Cs3ReO4 in Imm2, selenium on the oxygen site (Se_O) (5-fold site), 1 in 16 by PBEsol => theoretical largest eigenvalue gap in the neighborhood of the Fermi level 1.094 eV, theoretical occupied-unoccupied gap 1.094 eV
In2SnTeO8 in Cmmm by HSE06 => theoretical largest eigenvalue gap in the neighborhood of the Fermi level 2.445 eV, theoretical occupied-unoccupied gap 2.445 eV
HfTiGe2O8 in Cm, neutral native germanium interstitial (Ge_i), 36-atom cell by PBEsol (remark: doubtful) => theoretical largest eigenvalue gap in the neighborhood of the Fermi level 2.163 eV
Ta2SnO6 in C2/c, gallium on the tin site (Ga_Sn), 1 in 4 by HSE06 => theoretical largest eigenvalue gap in the neighborhood of the Fermi level 1.731 eV, theoretical occupied-unoccupied gap 1.731 eV, total spin moment per cell 1 Bohr magnetons, maximum local spin moment 0.191 Bohr magnetons
Sr2Sb in I4/mmm, tin on the antimony site (Sn_Sb), 1 in 10 by r2SCAN => theoretical largest eigenvalue gap in the neighborhood of the Fermi level 0.436 eV, theoretical occupied-unoccupied gap 0.000 eV
MgCu2SiS4 in Pmn2_1, molybdenum on the silicon site (Mo_Si), 1 in 4 by DD-r2SCANH => theoretical largest eigenvalue gap in the neighborhood of the Fermi level 2.213 eV, theoretical occupied-unoccupied gap 2.213 eV, total spin moment per cell 2 Bohr magnetons, maximum local spin moment 1.350 Bohr magnetons [measured: undoped MgCu2SiS4 (Pmn21): band gap 3.2 eV (powder, UV/Vis/NIR diffuse reflectance)]
CsRbTe3 in Cc, As substituting for Te (5-fold site), 1 in 18 by HSE06 => theoretical largest eigenvalue gap in the neighborhood of the Fermi level 0.873 eV, theoretical occupied-unoccupied gap 0.873 eV, total spin moment per cell 1 Bohr magnetons, maximum local spin moment 0.270 Bohr magnetons
VO3 in C2/m, Cl substituting for O (site 4 of 6), 1 in 24 by rVV10 => theoretical largest eigenvalue gap in the neighborhood of the Fermi level 1.687 eV, theoretical occupied-unoccupied gap 0.077 eV
K2WO3S in P-1 by r2SCAN+D3(BJ) => theoretical largest eigenvalue gap in the neighborhood of the Fermi level 3.832 eV, theoretical occupied-unoccupied gap 3.832 eV
RaFeTeO6 in P312, neutral native iron interstitial (Fe_i), 27-atom cell by HSE06 (remark: doubtful: the run may have ended in a false, metastable or unconverged electronic or spin state) => theoretical largest eigenvalue gap in the neighborhood of the Fermi level 1.488 eV, theoretical occupied-unoccupied gap 0.000 eV, total spin moment per cell 12 Bohr magnetons, maximum local spin moment 3.607 Bohr magnetons
FrKCl2 in R-3m by HISS => theoretical largest eigenvalue gap in the neighborhood of the Fermi level 6.393 eV, theoretical occupied-unoccupied gap 6.393 eV
Ga3Al3P4As2 in Cm, neutral P-on-Al antisite (next to 1 As and 3 P), 36-atom cell by r2SCAN-L => theoretical largest eigenvalue gap in the neighborhood of the Fermi level 0.475 eV, theoretical occupied-unoccupied gap 0.475 eV